DFT results

* Co2B (space group I4/mmm): optB88-vdW magnetic moment 0.40 μB per atom; vs experimental value: Co2B (I4/mcm): net moment 0.54 μB/atom (at a low temperature, by magnetometry, on a single crystal)
* rhombohedral GeNiO3 (0001) surface (space group No. 148), 4.5 Å slab: HSE magnetic moment 0.40 μB per atom
* tetragonal cesium vanadium fluoride (Cs2VF4) (space group No. 139), (100) facet, 6.3 Å slab: r²SCAN (remark: not the ground state) magnetic moment 0.43 μB per atom
* monoclinic Fe7Ga3 intermetallic (space group No. 12), (110) facet, 10.5 Å slab: r²SCAN magnetic moment 1.82 μB per atom
* tetragonal V4Ru3Co intermetallic (space group No. 123): optPBE-vdW magnetic moment 0.20 μB per atom
* monoclinic niobium vanadium selenide (Nb2VSe4) (space group No. 12), (010) facet, 5.2 Å slab: GGA-PBEsol (remark: not the ground state) magnetic moment 0.10 μB per atom
* Pu2O3 (space group P-3m1), (10-11) surface, 8.5 Å film: GGA-PBEsol magnetic moment 2.00 μB per atom
* BaSrCrNbO6 (space group F-43m): PBEsol+SOC (remark: not the ground state) magnetic moment 0.30 μB per atom
* orthorhombic manganese hafnium tungsten oxide (Mn2HfWO8) (space group No. 65), (010) facet, 7.0 Å slab: r²SCAN (remark: not the ground state) magnetic moment 0.67 μB per atom
* Cu2FeSnS4 (space group P-42m): r²SCAN magnetic moment 0.50 μB per atom
* rhombohedral Cr3Fe intermetallic (space group No. 166), (0001) facet, 6.4 Å slab: GGA-PBEsol magnetic moment 0.38 μB per atom
* rhombohedral GdNi3PdIn intermetallic (space group No. 160): r²SCAN magnetic moment 1.13 μB per atom
* monoclinic lithium vanadium titanium selenide (LiVTiSe4) (space group No. 8): GGA-PBEsol magnetic moment 0.25 μB per atom
* tetragonal europium chromium oxide (EuCrO4) (space group No. 141), (110) facet, 7.7 Å slab: r²SCAN magnetic moment 1.17 μB per atom
* rhombohedral Fe6Co intermetallic (space group No. 166): HSE magnetic moment 2.62 μB per atom
* manganese rhodium telluride (MnRhTe), (110)-cut slab, ≈11-Å-thick layer with the outermost Mn substituted by Fe, indices in the ordered crystal's lattice basis: HSE magnetic moment 1.47 μB per atom
* hexagonal CoPt2 intermetallic (space group No. 189), (10-10) facet, 12.6 Å slab: r²SCAN magnetic moment 0.98 μB per atom
* silver ferrite, (001)-cut slab, ~10 Å thick, indexed on the ordered crystal's axes: HSE (remark: doubtful: the run may have ended in a false, metastable or unconverged electronic or spin state) magnetic moment 0.50 μB per atom
* magnesium ruthenium oxide (MgRuO4), (001)-cut slab, ~8 Å thick ({101} of the parent tetragonal lattice), outermost O replaced by Se: LDA (remark: doubtful: the cells may be in different spin or electronic states, so their differences needn't come from the stated change) magnetic moment 0.16 μB per atom
* VSiO3 (space group C2/c), (001) surface, 9.9 Å film: HSE03 (remark: not the ground state) magnetic moment 0.50 μB per atom
* tetragonal iron indium sulfide (space group No. 121): TASK magnetic moment 0.57 μB per atom
* TlAgMnSnBr6 (space group R3): MS0 magnetic moment 0.50 μB per atom
* hexagonal Co3Ni2Ag intermetallic (space group No. 187): HISS magnetic moment 1.25 μB per atom
* tetragonal Fe9S4Se4 (space group No. 139): GGA-PBEsol (remark: doubtful) magnetic moment 0.53 μB per atom